Computed values

quaternary Heusler TiFeCoAl | PBEsol | VRH shear modulus G 133.6 GPa | E_Hill 329.7 GPa | second-order elastic constant C11 388.5 GPa | second-order elastic constant C12 115.8 GPa | second-order elastic constant C44 131.8 GPa | VRH Poisson's ratio 0.234
NbMo2Te6 (P-6m2) | r2SCAN+rVV10 | crystallographic density D_x 7.133 g/cm3 | average nearest-neighbor distance 2.750 angstrom | lattice parameter along the a axis 3.591 angstrom | ⟨d_NN⟩ (Nb site, 6-fold coordination) 2.785 angstrom
La2Rh4FeP3 (P-4m2) | HSE06 | density of electronic states g(E) within roughly 0.2 eV on either side of the Fermi level 0.298 states/eV per atom | near-E_F spin polarization -27.62 % | largest local magnetic moment (spin contribution) 3.290 Bohr magnetons
CdMoF6 (R-3), ε_biax = +1.6% in the (0001) plane, all other strains zero | PBEsol0 | calculated energy band gap 2.98 eV
MoCu (Pmma) | OFR2 | calculated energy band gap 0.00 eV
Cr2AsTe6 (P-31m) | r2SCAN+rVV10 | formation energy per atom -0.22 eV/atom
Zr3Nb2C4 (C2/m) | r²SCAN | formation energy per atom -0.93 eV/atom
anatase titanium dioxide (I4_1/amd), under +2.25% shear between [001] and [110] | vdW-DF-cx | strain energy 0.766 meV/atom | shearing stress (τ) 0.938 GPa
Nb2RuIrO8 (Imm2), (001) in-plane biaxial strain of +1% | MACE-MPA-0 (machine-learned potential) | volume per atom 11.7 Å³ per atom
BeCd2SeTe2 (Imm2) | mBJ (remark: doubtful) | hole effective mass (harmonic mean over directions) 0.708 m₀
Ti7Co (Im-3m) | PBEsol | density of electronic states g(E) within roughly 0.2 eV on either side of the Fermi level 1.854 states/eV per atom
SrFe2O6 (P6_3/mcm) | PBEsol+DMFT (remark: not the ground state) | largest screened d-shell local moment in the paramagnetic phase 2.811 Bohr magnetons | largest instantaneous d-shell moment m_inst 3.082 Bohr magnetons
As4Se2S3 (C2/c), uniaxial [100] strain of -3.6% | PBEsol+D3 | m_e* 0.57 m₀
double perovskite Ba2GdSbO6 | HSE06 | calculated energy band gap 5.63 eV [expt.: band gap = 4.46 eV (UV-Vis reflectance)]
AlB2P3 (P63mc) | r²SCAN | onset energy of strong light absorption (abs. coeff. 10/μm) 3.116 eV | optical reflectivity at a wavelength of 589 nm 29.44 % | 589 nm refractive index 3.368 | 193 nm refractive index 2.212 | absorption index k at 193 nm 3.331
K2BaIrO4 (I-4m2) | LDA | net magnetic moment μ 0.00 μ_B/atom
Pb8SSe7 (P-6m2) | LDA | hole effective mass (harmonic mean over directions) 0.231 m₀
C6H22F4N2Sn (P-1) | PBEsol+D3(BJ) (remark: doubtful: it includes the strain energy of another functional's geometry) | formation energy per atom -0.59 eV/atom
VTaCTe2 (P3m1), in the VTaCSe2 lattice | mBEEF | density of electronic states g(E) within roughly 0.2 eV on either side of the Fermi level 0.352 states/eV per atom
MgC2 (P42/mnm), +1.5% biaxial strain in the (110) plane | HSE06 | ε_⊥ (normal to the (110) plane) -0.412 %
double perovskite Cs2NaYbCl6 | r²SCAN | volume per atom 30.2 Å³ per atom
Sr3NiO4 (R-3c) | PBEsol | net magnetic moment μ 0.25 μ_B/atom
Ti3SiB (Cmcm) | r²SCAN | lattice parameter along the a axis 3.342 angstrom | length of lattice vector b 10.06 angstrom | c 8.427 angstrom | crystallographic density D_x 4.277 g/cm3 | average nearest-neighbor distance 2.276 angstrom | distance from boron to the closest atom in its first coordination shell 2.176 angstrom
Ca4Zn2N2AsP (Pm) | HSE06 | volume per atom 19.4 Å³ per atom